DFT results

Cd4SSe2Te (space group Cm) by HSE06 => crystal density 5.396 g/cc, mean NN distance 2.629 Å, a 14.49 Å, b 4.374 Å, cell length c 7.569 Å, conventional-cell β 100.2 deg
LiAl2NbO6 (space group R3) by PBEsol => crystal density 4.381 g/cc, mean NN distance 1.895 Å, a 4.967 Å, cell length c 13.29 Å, ⟨d_NN⟩ (Al site, 3-fold coordination) 1.879 Å
Cd2SSe (space group P3m1) by r²SCAN => crystal density 5.133 g/cc, mean NN distance 2.577 Å, a 4.253 Å, cell length c 6.936 Å, shortest interatomic distance involving Cd 2.550 Å
VNb (space group Cmmm) by PBEsol => crystal density 7.797 g/cc, mean NN distance 2.637 Å, a 3.164 Å, b 4.588 Å, cell length c 4.220 Å, ⟨d_NN⟩ (V site, 8-fold coordination) 2.712 Å
Na2ScMnSe4 (space group P2/m) by r²SCAN => crystal density 4.311 g/cc, mean NN distance 2.722 Å, a 6.647 Å, b 3.884 Å, cell length c 7.231 Å, conventional-cell β 107.7 deg
TiPtAl (space group P6_3/mmc) by r²SCAN => crystal density 9.796 g/cc, mean NN distance 2.603 Å, a 4.407 Å, cell length c 5.440 Å, ⟨d_NN⟩ (Pt site, 11-fold coordination) 2.762 Å [experiment: a = 4.393, c = 5.484 Å (single crystal, single-crystal X-ray diffraction)]
CaScLi2Ga2 (space group P-3m1) by r²SCAN => crystal density 3.185 g/cc, mean NN distance 2.789 Å, a 4.531 Å, cell length c 6.989 Å, ⟨d_NN⟩ (Li site, 7-fold coordination) 2.799 Å
Te4As3PCl4 (space group P3m1) by HSE06+D3 => crystal density 4.759 g/cc, mean NN distance 2.643 Å, a 7.695 Å, cell length c 6.178 Å, mean bond length at the As site for 6-fold coordination 2.732 Å, mean bond length at the P site for 6-fold coordination 2.745 Å
BaPdAlGa (space group R3m) by r²SCAN => crystal density 5.559 g/cc, mean NN distance 2.764 Å, a 4.410 Å, cell length c 18.11 Å, ⟨d_NN⟩ (Al site, 6-fold coordination) 2.677 Å
HgMg3SeTe3 (space group Amm2) by HSE06 => crystal density 4.745 g/cc, mean NN distance 2.709 Å, a 4.508 Å, b 9.008 Å, cell length c 12.67 Å, mean bond length at the Mg site for 4-fold coordination 2.741 Å
ThCr2Si2-type SrCo2Si2 (space group I4/mmm) by r²SCAN => crystal density 5.248 g/cc, mean NN distance 2.432 Å, a 3.903 Å, cell length c 10.87 Å, ⟨d_NN⟩ (Si site, 4-fold coordination) 2.240 Å [experiment: a = 3.974 Å (powder X-ray diffraction)]
CaInGa2 (space group Cmcm) by r²SCAN => crystal density 5.467 g/cc, mean NN distance 2.793 Å, a 4.492 Å, b 11.51 Å, cell length c 6.919 Å, ⟨d_NN⟩ (In site, 9-fold coordination) 3.042 Å
Ti2ZrNi4Sb4 (space group I-42m) by HSE06 => crystal density 7.342 g/cc, mean NN distance 2.519 Å, a 5.929 Å, cell length c 11.69 Å, mean bond length at the Ti site for 4-fold coordination 2.507 Å
AlO (space group I4/mmm) by r²SCAN => crystal density 2.804 g/cc, mean NN distance 1.916 Å, a 3.505 Å, cell length c 8.290 Å, ⟨d_NN⟩ (Al site, 4-fold coordination) 1.916 Å
CdAl2SeTe3 (space group P1) by PBEsol => crystal density 4.949 g/cc, mean NN distance 2.545 Å, a 6.035 Å, b 6.076 Å, cell length c 7.112 Å, ⟨d_NN⟩ (Cd site, 4-fold coordination) 2.772 Å
CaIr2BP (space group I4mm) by r²SCAN => crystal density 10.02 g/cc, mean NN distance 2.378 Å, a 3.918 Å, cell length c 10.07 Å, ⟨d_NN⟩ (Ir site, 4-fold coordination) 2.255 Å
dimanganese boride (space group I4/mcm) by r²SCAN => crystal density 7.811 g/cc, mean NN distance 2.110 Å, a 5.022 Å, cell length c 4.070 Å, ⟨d_NN⟩ (Mn site, 15-fold coordination) 2.446 Å [experiment: density 7.19 g/cm³ (CuAl2 type, X-ray density, X-ray diffraction), a = 5.149, c = 4.209 Å (tetragonal)]
MgIn2SnS4 (space group I-42m) by HSE06 => crystal density 4.102 g/cc, mean NN distance 2.624 Å, a 7.911 Å, cell length c 6.481 Å, mean bond length at the In site for 10-fold coordination 3.348 Å
VTi2SiC4 (space group P3m1) by r²SCAN => crystal density 3.876 g/cc, mean NN distance 1.943 Å, a 3.238 Å, cell length c 10.51 Å, ⟨d_NN⟩ (V site, 4-fold coordination) 1.960 Å
CaSrNF (space group R3m) by HSE06 => crystal density 3.723 g/cc, mean NN distance 2.507 Å, a 3.616 Å, cell length c 19.00 Å, ⟨d_NN⟩ (Ca site, 3-fold coordination) 2.403 Å
Cu2MgGeS2Te2 (space group Fmm2) by r²SCAN => crystal density 4.819 g/cc, mean NN distance 2.401 Å, a 8.187 Å, b 8.197 Å, cell length c 11.16 Å, ⟨d_NN⟩ (Mg site, 4-fold coordination) 2.642 Å
KVCl6 (space group R-3) by r²SCAN => crystal density 2.464 g/cc, mean NN distance 2.401 Å, a 9.258 Å, cell length c 8.247 Å, ⟨d_NN⟩ (K site, 12-fold coordination) 3.484 Å
H2AlCl5 (space group P1) by HSE06+D3 => crystal density 1.672 g/cc, mean NN distance 1.682 Å, a 5.303 Å, b 6.608 Å, cell length c 6.740 Å, average distance from the Cl site to the atoms in its nearest-neighbour shell 1.875 Å
Ti2RhPtZn2 (space group P-6m2) by PBEsol => crystal density 10.15 g/cc, mean NN distance 2.534 Å, a 4.356 Å, cell length c 5.220 Å, ⟨d_NN⟩ (Zn site, 11-fold coordination) 2.706 Å
VTa3CN3 (space group P3m1) by PBEsol => crystal density 13.10 g/cc, mean NN distance 2.168 Å, a 2.908 Å, cell length c 11.21 Å, ⟨d_NN⟩ (Ta site, 6-fold coordination) 2.208 Å
MnGaF6 (space group R-3) by r²SCAN => crystal density 4.092 g/cc, mean NN distance 1.894 Å, a 5.033 Å, cell length c 13.24 Å, ⟨d_NN⟩ (Mn site, 6-fold coordination) 1.925 Å
Cu2InGaTe2Se2 (space group P1) by HSE06 => crystal density 5.740 g/cc, mean NN distance 2.508 Å, a 5.946 Å, b 5.948 Å, cell length c 7.234 Å, ⟨d_NN⟩ (Ga site, 4-fold coordination) 2.544 Å
BaZnBiH (space group P3m1) by HSE06 => crystal density 6.921 g/cc, mean NN distance 2.234 Å, a 4.656 Å, cell length c 5.273 Å, average distance from the Zn site to the atoms in its nearest-neighbour shell 1.718 Å
CSiGe2 (space group Pmm2) by r²SCAN => crystal density 4.833 g/cc, mean NN distance 2.067 Å, a 3.196 Å, b 3.769 Å, cell length c 5.289 Å, ⟨d_NN⟩ (C site, 4-fold coordination) 2.005 Å
SrCuAl2Si (space group C2) by r²SCAN => crystal density 3.997 g/cc, mean NN distance 2.674 Å, mean bond length at the Cu site for 4-fold coordination 2.558 Å
CaLaSe2 (space group P4/mmm) by r²SCAN => crystal density 5.091 g/cc, mean NN distance 3.014 Å, a 4.262 Å, cell length c 6.050 Å, ⟨d_NN⟩ (La site, 6-fold coordination) 3.018 Å
orthorhombic MgGeN2 (space group Pna21) by r²SCAN => crystal density 4.419 g/cc, mean NN distance 1.910 Å, a 5.497 Å, b 6.606 Å, cell length c 5.171 Å, mean bond length at the Ge site for 4-fold coordination 1.865 Å [experiment: density 4.41 g/cm³ (X-ray density, X-ray powder diffraction), a = 5.502, b = 6.625, c = 5.184 Å (293 K, powder XRD, on the paper's own axes)]